Computed values

Task: estimate the DFT-PBEsol result for rhombohedral Al4HfZrC5 (R3m).
Answer: V/N 11.8 A^3/atom

Q: What does DFT-PBE give for a sheet of CdI2 (biaxial strain ε_∥ = +2.25%)?
A: The E_strain is 4.572 meV atom⁻¹ and the mean normal membrane stress (tension positive) is 0.657 N/m.

Task: estimate the DFT-PBEsol result for Chevrel phase Mo6CaS8 (under uniaxial strain of +1.6% in the [0001] direction).
Answer: V/N 17.9 A^3/atom

Task: estimate the DFT-PBEsol result for trigonal CuFe5Se6 (P-3m1) (under uniaxial strain of -1% in the [11-20] direction).
Answer: a 3.669 angstrom, length of lattice vector c 15.19 angstrom, calculated density 7.712 g/cc, nearest-neighbor distance averaged over all atoms 2.425 angstrom, minimum first-shell coordination distance d_min of Cu 2.566 angstrom and maximum distance from Cu to its first-shell neighbors 2.657 angstrom

Q: What does GW (G₀W₀@PBE) give for tetragonal ordered Ga0.5Al0.5As (P-4m2)?
A: The computed direct band gap is 1.791 eV.

Q: What does DFT-PBE give for zinc-blende ZnSe (F-43m)?
A: The isotropic shear modulus μ (Hill approximation) is 27.42 GPa, the Hill-averaged Young's modulus is 70.96 GPa, the ν_VRH is 0.294, the isotropic aggregate V_P is 4.294 km/s, the v_t (polycrystal) is 2.320 km/s and the Debye temperature from elastic constants is 269.0 K.
Experimentally, ZnSe (F-43m) has a shear modulus of 28.9 GPa (polycrystal, ultrasonic pulse-echo overlap), a Young's modulus of 71 GPa (298 K, Irtran 4), a Poisson's ratio of 0.28 (polycrystal, CVD), a longitudinal speed of sound of 4.58 km/s, a transverse speed of sound of 2.46 km/s and a Debye temperature of 270 K (cubic, single crystal).

Task: estimate the MACE-MPA-0 (machine-learned potential) result for rock-salt BaSe (Fm-3m).
Answer: formation energy per atom -2.05 eV atom⁻¹
When it is measured, the formation enthalpy is -89 kcal/mol (298.15 K).

Task: estimate the MACE-MPA-0 (machine-learned potential) result for tetragonal ZrNb2H4 (I41/a).
Answer: formation energy per atom -0.41 eV atom⁻¹

Task: estimate the rev-vdW-DF2 result for rhombohedral LiAuTaBr6 (R3).
Answer: computed energy band gap 0.00 eV

Q: What does DFT-PBEsol give for orthorhombic ordered In0.5Al0.5P0.5As0.5 (Pmm2) (at 1 gigapascals)?
A: The computed direct band gap is 0.898 eV.

Q: What does LAK give for high-temperature clinoenstatite (MgSiO3) (C2/c) (remark: doubtful: it includes the strain energy of another functional's geometry)?
A: The formation energy per atom is -3.12 eV atom⁻¹.
Measurements on MgSiO3 (enstatite, Pbca) find a formation enthalpy of -1549 kJ/mol (298 K).

Q: What does PET-OMAD-S+D3(BJ) (machine-learned potential) give for LiTaS3 (R3c)?
A: The V/N is 17.8 A^3/atom.

Q: What does DFT-r2SCAN give for orthorhombic In2GaP2Sb (Imm2)?
A: The computed direct band gap is 0.714 eV.

Q: What does MACE-MPA-0 (machine-learned potential) give for trigonal ordered PtS0.5Se1.5 (P-3m1) (P-3m1 ordering, 25% unlike pairs) (remark: doubtful: it includes the strain energy of another functional's geometry)?
A: The formation energy per atom is -0.32 eV atom⁻¹.

Task: estimate the rVV10 result for MoS3 (P21/m).
Answer: V/N 24.3 A^3/atom

Q: What does DFT-PBE give for monoclinic Ta2NbVO10 (Pm) (+2% equibiaxial strain in (100), other strain components zero) (remark: doubtful)?
A: The effective mass of electrons is 3.36 m0.